DFT results

SevenNet-0 (machine-learned potential) run on NaBa2Ta3O9 in P-3m1, #164, neutral Ta self-interstitial, relative to the pure elements, supercell of 30 atoms finished: formation energy = 6.02 eV
r2SCAN+D3(BJ) run on GaS in C2/m, #12 finished: mean nearest-neighbour (NN) distance of gallium for a coordination number of 4 = 2.356 Å
DFT (PBEsol) run on BaSe2S in P-421m, #113 finished: Voigt–Reuss–Hill shear modulus = 20.88 GPa, Hill-averaged Young's modulus = 52.49 GPa, elastic stiffness c11 = 53.75 GPa, elastic stiffness c12 = 34.15 GPa, elastic stiffness c13 = 22.96 GPa
DFT-LDA run on PtCoMn4 in P21/m, #11 (remark: doubtful: the run may have ended in a false, metastable or unconverged electronic or spin state) finished: magnetic moment = 0.00 μB per atom
HISS run on CuNbO3(010) surface in P-1, #2, 4.5 Å thick (remark: doubtful: it includes the strain energy of another functional's geometry) finished: surface energy per unit area = 0.55 J/m2
HSE06 hybrid DFT run on SrCrNiP2 in I-4m2, #119, neutral interstitial C atom, relative to the pure elements, supercell of 25 atoms (remark: doubtful: it includes the strain energy of another functional's geometry) finished: formation energy = 1.23 eV
vdW-DF3-opt2 run on AlBiO4 in Cmmm, (100) surface, 13.0 Å film finished: WF = 7.32 eV
SevenNet-l3i5 (machine-learned potential) run on MnRuRh2Ga2 in Cm finished: incompressibility = 201 GPa
HSE06 hybrid DFT run on Rb2AgBiCl6 in I4/m, #87, substitutional S on the Cl site (4-fold site), 1-in-18 replacement (remark: doubtful: the run may have ended in a false, metastable or unconverged electronic or spin state) finished: computed maximum bandgap in the neighbourhood of the Fermi energy = 2.554 eV
r2SCAN meta-GGA run on Ga2B3P5 in Cm, #8 (remark: doubtful) finished: average electron effective mass = 0.34 m₀
r2SCAN+D3(BJ)+SOC run on La5YIn6 in Immm, (001) surface, 8.2 Å film finished: WF = 3.13 eV
DFT-LDA run on BeSe in P-3m1, #164, substitutional As on the Se site, 1-in-18 replacement (remark: doubtful: it includes the strain energy of another functional's geometry) finished: substitution energy E_sub = 2.46 eV
r2SCAN meta-GGA run on Mg2Rh5B2Ge in P4/mbm, #127, substitutional Al on the Ge site, 1-in-4 replacement finished: a = 9.329 Å, lattice parameter c = 2.907 Å, average of the 8 shortest interatomic distances from the doping site = 2.567 Å, change in average atomic volume = -0.096 %
MN12-SX run on SiSTe in P21/c finished: median optical transition energy = 6.225 eV
HSE06+D3(BJ) run on Y2AlFeI2 in Cm, #8 finished: magnetic moment = 0.33 μB per atom
DD-RSH-CAM run on chalcopyrite MgSiP2 in I-42d, #122, substitutional Ti on the Si site, 1-in-8 replacement finished: computed maximum bandgap in the neighbourhood of the Fermi energy = 2.236 eV, computed E_gap (HOMO-LUMO) = 2.236 eV [observed: undoped MgSiP2 (chalcopyrite, I-42d): band gap = 2.34 eV (UV-vis-NIR transmittance)]
SevenNet-l3i5 (machine-learned potential) run on Hf5Te4 in I4/m, #87, substitutional Mo on the Hf site (12-fold site), 1-in-15 replacement finished: substitution energy E_sub = 0.76 eV
r2SCAN meta-GGA run on Fe3PtPd2 in Cmmm, #65, neutral Pd vacancy, simulation box of 36 atoms finished: mean density of states in a window of roughly ±0.4 eV centred on E_F = 0.634 states/eV per atom, spin polarisation of the electronic states near the Fermi level = -58.02 %, net spin magnetic moment per cell = 62.32 Bohr magnetons, highest spin magnetic moment among all atomic sites = 3.200 Bohr magnetons
r2SCAN+rVV10 run on Ru2CoCu2Al5 in P4mm, #99, substitutional Ni on the Co site, 1-in-4 replacement finished: spin polarisation of the electronic states near the Fermi level = 0.29 %, highest spin magnetic moment among all atomic sites = 0.855 Bohr magnetons
r2SCAN meta-GGA run on Ag2Cu3, (101) surface slab, ≈8 Å thick, Ag → Ti substitution at the outermost Ag sites (remark: doubtful) finished: WF = 4.10 eV
HSE06 hybrid DFT run on ε-W2C(11-20) surface, 10.4 Å thick finished: computed energy band gap = 0.00 eV [observed: bulk W2C (hexagonal): band gap = 0 eV (a metal, no gap)]
r2SCAN meta-GGA run on PbCd3S3Se in Cm, neutral Pb vacancy (next to 2 S and 2 Se), 32-atom cell (remark: doubtful) finished: net spin magnetic moment per cell = 0.223 Bohr magnetons, highest spin magnetic moment among all atomic sites = 0.042 Bohr magnetons
PET-OMat-S (machine-learned potential) run on In2GaP2As in Cm, neutral P-on-As antisite, 36-atom cell, from the pure elements finished: formation energy = -0.07 eV
SevenNet-0 (machine-learned potential) run on stannite Cu2ZnSnS4, substitutional Be on the Sn site, 1-in-4 replacement finished: substitution energy E_sub = -0.67 eV